Stillinger-Weber (force field) gives Cd5S2SeTe2 (space group I-4m2) (-1.2% uniaxial strain along [001]) a volume of 29 Å³/atom. GGA-PBEsol predicts that HfZrTi2Se8 (space group Pm) has a volume of 21 Å³/atom. revPBE gives HfSnO4 (space group P-4m2) a volume of 12 Å³/atom. PBE+U predicts that RuCo5O8 (space group Cm) has a volume of 11 Å³/atom. Experimentally, GeO2 (P42/mnm) has a volume of 9.23 Å³/atom (diffraction). PET-OMAD-S (machine-learned potential) predicts that rutile GeO2 (space group P42/mnm) has a volume of 9 Å³/atom. SevenNet-l3i5 (machine-learned potential) predicts that Eu2PtAu (space group Fm-3m) (-1.2% biaxial strain in the (001) plane) has a volume of 25 Å³/atom. GGA-PBEsol predicts that CdZnO2 (space group Cm) has a volume of 14 Å³/atom. r²SCAN predicts that GeAs2S2Te2 (space group Imm2) (at 2 GPa) has a volume of 24 Å³/atom. Experiment gives Ti (P63/mmc) a volume of 17.66 Å³/atom (diffraction). GFN1-xTB (tight binding) predicts that hexagonal close-packed Ti has a volume of 18 Å³/atom. PET-OMat-S (machine-learned potential) gives Mg3HgS4 (space group P3m1) a volume of 24 Å³/atom. GGA-PBEsol predicts that HfTa5C6 (space group P-3m1) has a volume of 11 Å³/atom. MACE-MPA-0 (machine-learned potential) gives PbZnS2 (space group R3m) a volume of 27 Å³/atom. GGA-PBE predicts that WMo (space group Cmmm) has a volume of 16 Å³/atom. DFT-LDA gives Fe4STe3 (space group Amm2) a volume of 19 Å³/atom. Measurements on unstrained BaTiO3 (P4mm) find a volume of 12.85 Å³/atom (diffraction). SevenNet-0 (machine-learned potential) predicts that tetragonal BaTiO3 (space group P4mm) (-2% uniaxial strain along [001]) has a volume of 13 Å³/atom. When SiO2 (Fd-3m) is measured, the volume is 15.04 Å³/atom (diffraction). rigid-ion Morse (force field) gives β-cristobalite SiO2 (space group Fd-3m) a volume of 17 Å³/atom.